Simulation summary

| Compound | Symmetry | System | Method | Remark | Result | measured |
|---|---|---|---|---|---|---|
| TaNbC2 | P-6m2, hexagonal | - | DFT (LDA) | - | electronic density of states near the Fermi level (within about 0.4 eV) 0.745 states/eV per atom | - |
| Ga3PAsSb | P3m1, trigonal | with the lattice vectors of In3PAsSb | PET-OMat-S (machine-learned potential) | - | G_H 23.96 GPa; isotropic Young's modulus in the Voigt–Reuss–Hill (VRH) scheme 48.94 GPa; c11 48.66 GPa; c12 2.95 GPa; c13 -0.71 GPa; c33 52.97 GPa | - |
| alpha-chromium(III) oxide | - | P = 10 GPa | mBJ | - | net spin moment 0.00 μ_B/atom | - |
| wurtzite CuI | P63mc | +1.6% uniaxial strain along [0001], other dimensions held | DFT (LDA) | - | strain energy 1.804 meV atom⁻¹; σ_uniaxial (tensile > 0) 1.352 GPa | - |
| YSc2InN4 | P2/m, monoclinic | applied [100]–[010] shear of +1.5% | hybrid DFT (HSE06) | doubtful: it includes the strain energy of another functional's geometry | strain energy 1.245 meV atom⁻¹ | - |
| Hf2Ta2NbC5 | R-3m, rhombohedral | +1% biaxial strain parallel to (0001) | SevenNet-l3i5 (machine-learned potential) | - | mean atomic volume 11.9 A^3/atom | - |
| ScTaFe4 | P6_3mc, hexagonal | - | DFT-PBEsol | - | net spin moment 0.97 μ_B/atom | - |
| Ga2AlNAs2 | P3m1 | - | MACE-MPA-0 (machine-learned potential) | - | G_H 33.16 GPa; isotropic Young's modulus in the Voigt–Reuss–Hill (VRH) scheme 87.75 GPa; c11 116.1 GPa; c12 55.01 GPa; c13 59.71 GPa; c33 179.6 GPa | - |
| TaNbCN | P-6, hexagonal | - | MACE-MPA-0 (machine-learned potential) | - | formation enthalpy -0.57 eV per atom | - |
| wurtzite-derived zinc silicon nitride | - | -2% uniaxial deformation along [001] | DFT (LDA) | - | CBM effective mass 0.37 m_0 | - |
| bismuth oxyselenide | I4/mmm, tetragonal | P = 3 GPa | r²SCAN+D3(BJ) | - | hole effective mass m_h* harmonically averaged over directions 0.520 m_0 | Bi2O2Se (I4/mmm) at ambient pressure: hole mass 2.41 m_e (single crystal, longitudinal, ARPES) |
| LiMg2Mn3O8 | R3m | -3.6% biaxial strain in the (0001) plane, other dimensions held | CHGNet 0.3.0 (machine-learned potential) | - | strain energy 21.90 meV atom⁻¹; average in-plane stress (tensile positive) -10.70 GPa | - |
| titanium nitride | Fm-3m, cubic | with the lattice vectors of ZrN | DFT-PBE | - | c44 121.7 GPa; Hill-averaged Poisson ratio 0.148; aggregate compressional wave velocity V_P 6.606 km/s; polycrystalline transverse sound velocity 4.248 km/s; Debye characteristic temperature from elastic data 604.5 K | unstrained TiN (B1, Fm-3m): Debye temperature 636 K (calorimetric, computed per mole of metal atoms only, low-temperature specific heat); unstrained TiN (cubic, Fm-3m): Poisson's ratio 0.19 |
| Ti4Ge3C | P-43m, cubic | - | DFT (LDA) | - | formation enthalpy 0.25 eV per atom | - |
| KLi2AuO2 | Imm2, orthorhombic | - | vdW-DF-C09 | - | mean atomic volume 14.8 A^3/atom | - |
| Nb4AsP3 | Cm, monoclinic | - | MACE-MPA-0 (machine-learned potential) | - | mean atomic volume 16.0 A^3/atom | - |
| Ge2InSbTe5 | P3m1 | +1.6% uniaxial strain along [1-100], other dimensions held | rev-vdW-DF2 | - | electronic density of states near the Fermi level (within about 0.2 eV) 0.327 states/eV per atom; strain energy 1.484 meV atom⁻¹; σ_uniaxial (tensile > 0) 0.942 GPa | - |
| W2V2S5Te3 | Cm, monoclinic | -1.2% biaxial strain parallel to (100) | PBE+D3(BJ) | doubtful | electronic density of states near the Fermi level (within about 0.4 eV) 0.502 states/eV per atom | - |
| Ag3Cu3Sn2 | Pm | +1.6% biaxial strain in the (001) plane | DFT-PBEsol | - | mean atomic volume 16.2 A^3/atom | - |
| TiGe | F-43m, cubic | - | DFT (r2SCAN) | doubtful: the cell is unstable against strain in DFT | c11 58.18 GPa; c12 70.66 GPa; c44 -3.22 GPa | - |
| Mg7ZnO8 | P2/m, monoclinic | - | PET-OMat-S (machine-learned potential) | - | mean atomic volume 9.7 A^3/atom | - |
| NbWAl10 | P312, trigonal | +2% biaxial strain parallel to (0001) | MACE-MPA-0 (machine-learned potential) | - | strain energy 9.879 meV atom⁻¹; average in-plane stress (tensile positive) 4.878 GPa | - |
| Ni3Cu5 | P2/m | -1.5% biaxial strain in the (010) plane | revPBE | - | mean atomic volume 11.6 A^3/atom | - |
| magnesium tantalate | Cmmm, orthorhombic | - | DFT (LDA) | - | calculated min. direct gap 2.445 eV | MgTa2O6 (P42/mnm): optical gap 4.28 eV (at an unstated temperature, from the absorption edge in transmission, on a single crystal) |
| GeSb2Se2Te2 | I-4m2, tetragonal | - | DFT (r2SCAN) | - | mass per unit volume 5.891 g/cm^3; ⟨d_NN⟩ 2.904 Å; unit-cell parameter a 5.874 Å; lattice constant c 11.91 Å; average nearest-neighbor distance at the 6-coordinate Sb site 2.939 Å | - |
| portlandite CaH2O2 | - | -0.75% biaxial strain parallel to (0001) | PBE+D3(BJ) | - | hole effective mass m_h* harmonically averaged over directions 1.248 m_0; strain energy 0.698 meV atom⁻¹; average in-plane stress (tensile positive) -1.011 GPa | - |
| TaCo6Ge6 | P6/mmm, hexagonal | - | DFT-PBE | - | mean atomic volume 13.1 A^3/atom | - |
| Nb3MoSe8 | Pmm2, orthorhombic | +3% biaxial strain parallel to (010) | rev-vdW-DF2 | doubtful: the k-mesh, or the interpolation on it, may be too coarse | electronic density of states near the Fermi level (within about 0.4 eV) 0.631 states/eV per atom | - |
| Ga3AlN4 | P3m1, trigonal | - | DFT-PBEsol | - | mean atomic volume 11.1 A^3/atom | - |
| Ba3SrBi2 | Immm | - | DFT-PBE | - | electronic density of states near the Fermi level (within about 0.2 eV) 0.479 states/eV per atom | - |
| InGaAl2O6 | R3, rhombohedral | +1.5% uniaxial deformation along [11-20] | DFT-PBE | - | CBM effective mass 0.29 m_0 | - |
| PbSi5Ge6 | P3m1 | - | DFT (LDA) | doubtful: it includes the strain energy of another functional's geometry | formation enthalpy 0.12 eV per atom | - |